Within PBEsol, trigonal C2N3Ta2W3 (space group P3m1) is found to have an atomic volume of 10.4 Å³ per atom.
rhombohedral Al2Se6Zn3 (space group R3) was studied in HSE06, where its atomic volume equals 24.2 Å³ per atom.
hexagonal AsKRb2 (space group P6_3/mmc) ((0001)-plane biaxial strain: +0.5%) was studied in MACE-MPA-0 (machine-learned potential), where its atomic volume equals 41.7 Å³ per atom.
trigonal F6Li2Nb (space group P312) was studied in r2SCAN, where its atomic volume equals 10.9 Å³ per atom. Experimentally, F6Li2Nb (P-31m) has a volume of 10.95 Å³/atom (diffraction).
BaAu3Ni2 (space group P6/mmm) was studied in MS1, where its atomic volume equals 18.7 Å³ per atom.
cubic Fe4HfPd (space group F-43m) was studied in r2SCAN, where its atomic volume equals 13.7 Å³ per atom.
chalcopyrite cadmium tin diarsenide ((001)-plane biaxial strain: +3%) was studied in r2SCAN, where its atomic volume equals 29.0 Å³ per atom.
Within PBEsol, Zr4N3 (space group Cmmm) (+1.2% biaxial strain in the (001) plane) is found to have an atomic volume of 13.7 Å³ per atom.